Crystal; Symmetry; System; Functional; Remark; Result; measured
Ti2NbAl3; #164; -; PET-OMAD-S (machine-learned potential); -; lowest q = 0 optical phonon frequency ν_opt (minus sign if imaginary) 118.6 cm^-1; -
Mo3Ag; #223; -; WC; -; lowest q = 0 optical phonon frequency ν_opt (minus sign if imaginary) 102.6 cm^-1; -
Ti2Ga3B; #44; -; AM05; doubtful: it includes the strain energy of another functional's geometry; enthalpy of mixing ΔH_mix from the P6/mmm end members TiB2 and TiGa2 329.5 meV atom⁻¹; -
TiPt3; I4/mmm; -; r²SCAN; -; "average DOS within approximately ±0.2 eV of the Fermi level 0.538 states/eV per atom; average Fermi velocity 3.654 10⁵ m/s; Drude ħω_p (rms average over x, y and z) 4.222 eV; unscreened plasma energy in the basal plane 3.753 eV; c-axis unscreened plasma energy 5.030 eV; ρ0λ averaged over transport directions 14.70 10⁻¹⁶ Ω m²"; -
NiBi2; C2/m; +0.8% uniaxial strain along [001]; GGA-PBEsol; -; calculated band gap 0.00 eV; -
Ti2Rh; #139; -; SCAN; -; formation energy from the elements -0.74 eV atom⁻¹; -
MgZn3Se3Te; #8; -; MACE-MPA-0 (machine-learned potential); -; formation energy from the elements -0.77 eV atom⁻¹; -
In2SnSe5; P1; -; r²SCAN; -; volume 33.6 Å³/atom; -
SiGe3S8; #121; -; HISS+SOC; doubtful: it includes the strain energy of another functional's geometry; enthalpy of mixing ΔH_mix from the P42/nmc end members GeS2 and SiS2 -0.809 meV atom⁻¹; -
V2Ag3Zn; #123; -; r²SCAN; "not the ground state; doubtful"; volume 15.3 Å³/atom; -
HfTaInAl; P4mm; -; GGA-PBEsol; -; formation energy from the elements -0.16 eV atom⁻¹; -
Rb2HCl; #123; -; LDA; -; compression modulus 19 GPa; -
Hf3SnO8; #215; -; r²SCAN; -; formation energy from the elements -3.35 eV atom⁻¹; -
Ti4Co3Cu; Pmmm; +1.5% shear strain between [100] and [010]; LDA; -; "average DOS within approximately ±0.2 eV of the Fermi level 1.204 states/eV per atom; highest spin magnetic moment among all atomic sites 0.000 μ_B"; -
Ba2CrTaO6; Fm-3m; -; HSE; not the ground state; magnetic moment 0.30 μ_B/atom; -
iron monoselenide; #194; -; optB86b-vdW; doubtful; volume 15.4 Å³/atom; volume 17.02 Å³/atom (diffraction)
LaInSe2; #160; -; r²SCAN; -; average electron effective mass 1.06 m₀; -
KNaAsH; #156; -; LDA; doubtful; "average high-frequency dielectric constant 5.803; n_avg (long-wavelength limit, mean over directions) 2.409"; -
Y2ScInN4; #123; -; GGA-PBEsol; -; lowest q = 0 optical phonon frequency ν_opt (minus sign if imaginary) -167.4 cm^-1; -
CdAg2ZrS4; #82; -; r2SCAN+rVV10; -; formation energy from the elements -0.88 eV atom⁻¹; -
Cd4ZnTe5; #119; -; N12; without LO-TO splitting; highest Γ-point phonon frequency 170 cm^-1; -
MnRuSn4; #97; -; MS2; -; "average DOS within approximately ±0.4 eV of the Fermi level 0.486 states/eV per atom; spin polarisation in the vicinity of the Fermi level -21.75 %; highest spin magnetic moment among all atomic sites 3.104 μ_B"; -
Ti4SnGeAs2Te4; I-42m; -; HSE06+D3(BJ); -; calculated band gap 0.00 eV; -
SrCa2Cd; #99; -; GGA-PBEsol; -; "average DOS within approximately ±0.2 eV of the Fermi level 0.988 states/eV per atom; GH 11.77 GPa; Young's modulus E in the Hill approximation 29.83 GPa; elastic modulus C11 36.30 GPa; elastic modulus C12 12.45 GPa; elastic modulus C13 17.57 GPa"; -